Simulation summary

Crystal & Symmetry & Case & Theory & Remark & Result & measured \\
\hline
A15 Mo3Ga & Pm-3n & - & HSE06 & - & theoretical band-gap energy 0.00 eV & band gap 0 eV (A15, a metal, no gap) \\
W2MnMgO8 & P2, no. 3 & 1:1 superlattice & mTASK & not the ground state & magnetic moment per atom 0.42 Bohr magnetons per atom & - \\
Zn4SSe3 & I-42m & - & HSE06 & - & volume 22.3 Å3/atom & - \\
Pd2Zr2Hf2AgMg & P4mm, no. 99 & 2:2 superlattice & PET-MAD-S 1.6 (machine-learned potential) & - & formation energy from the elements -0.38 eV atom⁻¹ & - \\
Al3Ni2 & I4/mmm, no. 139 & - & LDA & doubtful: it includes the strain energy of another functional's geometry & formation energy from the elements -0.55 eV atom⁻¹ & Al3Ni2 (P-3m1): formation enthalpy -67.5 kcal/mol (298 K) \\
Sn2In2AuSb & P2/m, no. 10 & 1:1 superlattice & HSE06 & doubtful: it includes the strain energy of another functional's geometry & formation energy from the elements -0.01 eV atom⁻¹ & - \\
SnMg2SiN4 & Pm, no. 6 & 2:2 superlattice & HSE06 & - & theoretical density 4.275 g/cm^3; average nearest-neighbour interatomic distance 1.903 angstrom; lattice parameter a 5.777 angstrom; b 3.193 angstrom; cell length c 10.73 angstrom; β (conventional cell) 99.17 degrees & - \\
Al3CuNiCo & Pmmm, no. 47 & 1:1 superlattice & PBEsol & - & theoretical density 6.076 g/cm^3; average nearest-neighbour interatomic distance 2.468 angstrom; lattice parameter a 2.875 angstrom; b 4.072 angstrom; cell length c 12.24 angstrom; average distance between Ni and its 8 nearest neighbours 2.484 angstrom & - \\
GaAuCuLaGe & Imm2, no. 44 & 3:3 superlattice & r2SCAN & - & formation energy from the elements -0.62 eV atom⁻¹ & - \\
germanium disulphide & P4_2/nmc, no. 137 & - & rev-vdW-DF2 & - & onset energy of strong light absorption (abs. coeff. 10/μm) 3.034 eV; reflectance at 589 nm 24.94 %; real refractive index (589 nm) 2.980; extinction coefficient at 589 nm 0.202; real refractive index (193 nm) 1.952; extinction coefficient at 193 nm 1.969 & GeS2 (amorphous): refractive index 2.1635 (at 532 nm) \\
La2Rh2Pd2BiSbAs2 & P21/m & 2 + 2 superlattice & PBEsol & - & electronic density of states near the Fermi level (within about 0.4 eV) 0.438 states/eV per atom & - \\
Sc4As2BiSb & R-3m, no. 166 & 2:2 superlattice & r2SCAN & - & formation energy from the elements -1.28 eV atom⁻¹ & - \\
CuAu-type copper indium disulfide & - & - & BEEF-vdW & - & formation energy from the elements -0.54 eV atom⁻¹ & CuInS2 (I-42d): formation enthalpy -221.7 kJ/mol \\
LuHBr2 & P63/mmc & - & LDA & doubtful & electron effective mass m* 0.71 m₀ & - \\
HgSnSe2 & - & free-standing 2D crystal, 2L, parallel, top-layer Se over bottom-layer Sn & r2SCAN+D3(BJ) & doubtful & conduction band minimum below the vacuum level 4.23 eV & - \\
InScO3 & R3c, no. 161 & - & vdW-DF-cx & - & volume 12.4 Å3/atom & - \\
A15 V3Ir & Pm-3n & - & PBEsol & - & lattice parameter a 4.728 angstrom; theoretical density 10.84 g/cm^3; average nearest-neighbour interatomic distance 2.434 angstrom; average distance between Ir and its 12 nearest neighbours 2.643 angstrom & a = 4.788 Å (A15) \\
SnPtSrSiGe & P4mm, no. 99 & 1:1 superlattice & HSE06 & - & electronic density of states near the Fermi level (within about 0.4 eV) 0.247 states/eV per atom & - \\
Ga2In2P2AsSb & P-4, no. 81 & 2:2 superlattice & HSE06 & - & volume 25.5 Å3/atom & - \\
GaPdZr & P6_3/mmc, no. 194 & - & HSE06 & - & theoretical band-gap energy 0.00 eV & - \\
CoVSi2 & P4/nmm, no. 129 & - & HISS & - & electronic density of states near the Fermi level (within about 0.4 eV) 0.277 states/eV per atom & - \\
NiIrVSi3 & R3m, no. 160 & - & r2SCAN & - & formation energy from the elements -0.49 eV atom⁻¹ & - \\
vanadium(IV) selenide & P-3m1, no. 164 & - & sX-LDA & - & magnetic moment per atom 0.44 Bohr magnetons per atom & - \\
Cu3Co3Pt2 & R-3m, no. 166 & 2:2 superlattice & MACE-MPA-0 (machine-learned potential) & - & formation energy from the elements -0.08 eV atom⁻¹ & - \\
Cu4Ge2TeSSe4 & Cm, no. 8 & 1:1 superlattice & rSCAN & - & volume 21.8 Å3/atom & - \\
YPtSi2 & Cmcm & - & vdW-DF-cx & - & electronic density of states near the Fermi level (within about 0.4 eV) 0.328 states/eV per atom & - \\
Pb2PtYb & P4/mmm, no. 123 & - & r2SCAN & doubtful: two programs disagree under PBEsol & electronic density of states near the Fermi level (within about 0.4 eV) 0.426 states/eV per atom & - \\
HfFeIr2Co2AlGa & Pm & 2 + 2 superlattice & PBEsol & - & volume 13.5 Å3/atom & - \\
SnPd4Ca2GeSi2 & P4mm, no. 99 & 1:1 superlattice & r2SCAN & - & formation energy from the elements -0.75 eV atom⁻¹ & - \\
FeAlLa2O6 & R-3m, no. 166 & 2:2 superlattice & r2SCAN & - & magnetic moment per atom 0.38 Bohr magnetons per atom & - \\
Ga4LaMg & F-43m, no. 216 & - & MACE-MPA-0 (machine-learned potential) & doubtful: the cell is unstable against strain in DFT & elastic modulus C11 40.17 GPa; elastic modulus C12 49.34 GPa; elastic modulus C44 -8.64 GPa & - \\
InAlGa2PAs3 & Pm, no. 6 & 1:1 superlattice & PBEsol & doubtful & directional harmonic mean hole mass ⟨1/mh*⟩⁻¹ 0.122 m₀ & - \\